ordered ZnS0.75Se0.25 in Pmm2, no. 25 | PBEsol | calculated smallest direct gap 1.736 eV
Cd6Zn2Se5Te3 in P3m1, no. 156 | HSE06 | calculated smallest direct gap 0.891 eV | hole mass (harmonic mean over directions) 0.340 m_e
NaAgTe in P4/nmm, no. 129 | LDA | calculated smallest direct gap 0.219 eV
chalcopyrite CuBSe2 in I-42d, +0.5% biaxial strain in the (001) plane | r2SCAN+D3(BJ) | calculated smallest direct gap 1.642 eV
SrAl2Se4 in Cccm, no. 66 | HSE06 | calculated smallest direct gap 4.089 eV
CdSiN2 in I-42d, no. 122 | HSE06 | calculated smallest direct gap 3.619 eV
scandium sesquitelluride (Sc2Te3) in R-3c, no. 167 | HSE06 | calculated smallest direct gap 1.151 eV | hole mass (harmonic mean over directions) 0.196 m_e
wolframite-type magnesium wolframate | LDA | calculated smallest direct gap 3.425 eV; vs observed: band gap 4.95 eV (77 K, excitation threshold of thermally stimulated luminescence)
Ba3TiS4O in R3m | HSE06 | calculated smallest direct gap 3.227 eV
BaAg2GeS2Te2 in C2, no. 5 | HISS+SOC | calculated smallest direct gap 1.573 eV | hole mass (harmonic mean over directions) 0.461 m_e
normal spinel magnesium aluminium oxide, (111) in-plane biaxial strain of -0.8% | SCAN0 | calculated smallest direct gap 8.508 eV
In2Al2AsP3 in P3m1, no. 156 | HSE06 | calculated smallest direct gap 1.805 eV
MgZnO2 in P-4m2, +1% uniaxial strain along [001] | r2SCAN | calculated smallest direct gap 2.496 eV; vs observed: MgZnO2 (alloy, P63mc): band gap 4.5 eV (film)
In5GaAs6 in P3m1, no. 156 | B3PW91 | calculated smallest direct gap 0.618 eV
K2NbSbO6 in Fm-3m | QSGW | calculated smallest direct gap 5.356 eV
Ge3Si2C in I-4m2, no. 119 | HSE06 (remark: doubtful) | calculated smallest direct gap 0.207 eV